Zn2SiO4 [I-42d], Au substituting for Zn, 1 in 8; PET-OMat-S (machine-learned potential); substitution energy E_sub 4.51 eV
Ga4PN3 [P-43m]; PBE; calculated E_gap 0.00 eV
GeS2-II; PBE; calculated E_gap 2.46 eV; vs experiment: GeS2 (amorphous): optical gap = 3.07 eV (298 K, Tauc gap)
GeS2Se4Sn3Te2, isolated sheet; PET-OMat-S (machine-learned potential); enthalpy of formation -0.21 eV atom⁻¹
zinc-blende CdTe; RPBE; calculated E_gap 0.60 eV; vs experiment: band gap = 1.49 eV (300 K)
(110)-oriented orthorhombic GeSSeSn surface [#26], film thickness 14.6 Å; HSE06@PBE; valence band maximum below the vacuum level 5.04 eV
(110)-oriented orthorhombic Li2O3Si surface [#36], film thickness 4.6 Å; LDA; surface energy per unit area 1.80 J/m2
HfS3, isolated sheet; HSE03; valence band maximum below the vacuum level 6.38 eV
(010)-oriented monoclinic GeNi3PdSi surface [#11], film thickness 3.8 Å; PBE; DOS near E_F (about ±0.2 eV) 0.979 states/eV per atom
VRu2Fe [Fm-3m], Ta substituting for V, 12.5% Ta; r²SCAN; DOS near E_F (about ±0.4 eV) 0.516 states/eV per atom; spin polarization ratio near the Fermi energy -18.16 %; net μ_spin per cell 37.33 μ_B; largest local magnetic moment (spin contribution) 3.313 μ_B
WHfO4 [Cmmm], Cr substituting for W, 1 in 4; PBE (remark: doubtful); DOS near E_F (about ±0.4 eV) 0.468 states/eV per atom; spin polarization ratio near the Fermi energy -6.61 %
orthorhombic MoSi4W [#67]; PBE; DOS near E_F (about ±0.4 eV) 0.120 states/eV per atom
monoclinic MoSe4Te4W3 [#6], Sb_W (next to 4 Se, 2 Te and 2 W), 1-in-6 replacement; r2SCAN+rVV10; substitution energy E_sub 2.47 eV
(010)-oriented monoclinic Cs4F5Rb surface [#12], film thickness 4.3 Å; HSE06@PBE; calculated E_g (direct) 6.247 eV
tetragonal ILaO [#129]; vdW-DF-cx; direction-averaged hole mass m_h (harmonic mean) 0.708 m0
Ga5P2As3 [Imm2]; LDA; effective mass of electrons 0.05 m0
(111)-oriented cubic AuSn2 surface [#225], film thickness 3.9 Å; LDA; workfunction 4.43 eV
tetragonal As2Cu2Sr [#139], neutral As_Cu, 25-atom supercell, elemental reference states; LDA (remark: doubtful: it includes the strain energy of another functional's geometry); defect formation energy 1.39 eV
(11-20)-oriented rhombohedral CoFe surface [#166], film thickness 6.2 Å; EAM (force field); surface energy per unit area 2.02 J/m2
beta-CNb2; PBE; V/N 14.3 A^3/atom
(010)-oriented monoclinic O4TiV surface [#7], film thickness 4.6 Å; MACE-MPA-0 (machine-learned potential); surface energy per unit area 0.70 J/m2
orthorhombic GePd2Si [#31]; MACE-MPA-0 (machine-learned potential) (remark: without LO-TO splitting); maximum zone-center phonon frequency (no LO-TO splitting) 308 1/cm
rhombohedral CuLaO3; PBEsol; enthalpy of formation -2.10 eV atom⁻¹
orthorhombic Ge2SSe [#26], isolated sheet, 3-layer slab; rVV10 (remark: doubtful); valence band maximum below the vacuum level 4.69 eV; vs experiment: Ge2SSe (alloy, Pnma): ionisation energy = 5.6 eV (XPS)